Computed values

## (100)-oriented triclinic VO2 surface (P-1), thickness t = 13.8 Å
HSE results
max. atomic spin moment m_s: 1.548 μ_B

## NiB (Pnma)
r²SCAN results
mean atomic volume: 7.9 A^3/atom
measured: NiB (Cmcm): volume 8.02 Å³/atom (diffraction)

## monoclinic VSnS4 (P2/c), 2D sheet, 2 layers thick
HSE06+D3(BJ) results
magnetization M: 0.17 μB/atom

## Cd2ZnS2Se (P1), Hg substituting for Cd (site 4 of 4), 1 in 8
HSE results
calculated largest spacing between adjacent energy levels near the Fermi level: 1.669 eV
calculated HOMO-LUMO gap: 1.669 eV

## tetragonal MgBeSi2As4 (I-4)
optB86b-vdW results
calculated band gap: 1.17 eV

## rhombohedral BaMg2Au4Zn (R-3m)
PET-OMAD-S (machine-learned potential) results
Hill shear modulus: 19.07 GPa
VRH-averaged elastic modulus E: 51.99 GPa
elastic stiffness constant C11: 102.3 GPa
elastic stiffness constant C12: 55.50 GPa
elastic stiffness constant C13: 43.27 GPa
elastic stiffness constant C33: 85.61 GPa

## monoclinic Ca3Mg2Ga (C2/m), Li_Ga defect, on 1 of 6 sublattice sites
LDA results
remark: doubtful: it includes the strain energy of another functional's geometry
substitution energy E_sub: 1.04 eV

## InAl4P4As (R3m), (11-20) surface, 4.0 Å film
HISS results
calculated band gap: 3.19 eV